r2SCAN run on rhombohedral AgYO2 (space group R-3m, No. 166) finished: density ρ = 5.761 g/cm3, mean NN distance = 2.112 angstrom, unit-cell edge length a = 3.503 angstrom, cell length c = 18.61 angstrom, average of the 6 shortest interatomic distances from the Y site = 2.276 angstrom
HSE06 run on tetragonal Bi2Zn4CsAs (space group P4/mmm, No. 123) finished: theoretical electronic band gap = 0.00 eV
PBEsol0 run on tetragonal SnIn2ZnAs4 (space group I-42m, No. 121) finished: theoretical Eg (direct) = 1.182 eV
SOGGA run on orthorhombic CdMgTe2 (space group Amm2, No. 38) finished: lowest photon energy hν with α ≥ 10 μm⁻¹ = 2.513 eV, optical reflectivity at a wavelength of 589 nm = 27.52 %, refractive index at a wavelength of 589 nm = 3.196, extinction coefficient at 589 nm = 0.182, refractive index at a wavelength of 193 nm = 1.135, extinction coefficient at 193 nm = 2.462
HSE06 run on hexagonal AlNb3N2 (space group P63/mmc, No. 194) finished: atomic volume = 12.9 Å3/atom
PBEsol run on trigonal CuCa2BaSi2O8 (space group P-3m1, No. 164) finished: DOS within ~0.4 eV of EF = 0.179 states/eV per atom, spin polarisation near the Fermi level = -96.11 %, maximum local spin moment = 0.689 Bohr magnetons
r2SCAN run on cubic double perovskite ZnUBa2O6 finished: unit-cell edge length a = 8.398 angstrom, density ρ = 7.558 g/cm3, mean NN distance = 2.262 angstrom, minimum first-shell coordination distance d_min of Zn = 2.119 angstrom, maximum first-shell bond length around zinc = 2.119 angstrom; vs measured: a = 8.397 Å (experimental value quoted from Galasso)
r2SCAN run on rhombohedral AlHf2N (space group R-3m, No. 166), using the Hf2GaN cell parameters finished: theoretical electronic band gap = 0.00 eV
OFR2 run on Fe2Si (space group P-3m1), spins ferromagnetic finished: magnetic moment per atom = 0.67 μB per atom
SevenNet-0 (machine-learned potential) run on Y4CGa2 (space group I4/mmm) (remark: doubtful: it relaxed to a cell whose proportions differ from the given one's by over 8%) finished: G_VRH = 11.63 GPa, VRH Young's modulus = 32.76 GPa, elastic stiffness constant C11 = 118.8 GPa, elastic stiffness constant C12 = 35.91 GPa, elastic stiffness constant C13 = 36.06 GPa, elastic stiffness constant C33 = 85.41 GPa
rev-vdW-DF2 run on trigonal VZrTiS6 (space group P3m1, No. 156) finished: density ρ = 3.648 g/cm3, mean NN distance = 2.454 angstrom, unit-cell edge length a = 3.445 angstrom, cell length c = 16.94 angstrom, average of the 6 shortest interatomic distances from the Ti site = 2.433 angstrom
PBEsol run on Y3AgCd2 (space group P-3m1) finished: DOS within ~0.2 eV of EF = 1.081 states/eV per atom
PET-OMat-S (machine-learned potential) run on MnRhPdGa (space group F-43m) (remark: doubtful: the cell is unstable against strain in DFT) finished: elastic stiffness constant C11 = 152.0 GPa, elastic stiffness constant C12 = 155.8 GPa, elastic stiffness constant C44 = 90.25 GPa
SevenNet-l3i5 (machine-learned potential) run on UFe2Si2 (space group I4/mmm), +0.75% biaxial strain in the (001) plane finished: min. optical phonon freq. at Γ (imag. as negative) = 91.39 cm⁻¹
LDA run on Fe2Ni9Pb (space group P4/mmm) finished: DOS within ~0.4 eV of EF = 0.874 states/eV per atom, spin polarisation near the Fermi level = -40.91 %, maximum local spin moment = 2.877 Bohr magnetons
vdW-DF-cx run on hexagonal Hg3Ir2Sc3 (space group P-62m, No. 189) finished: E_form = -0.64 eV atom⁻¹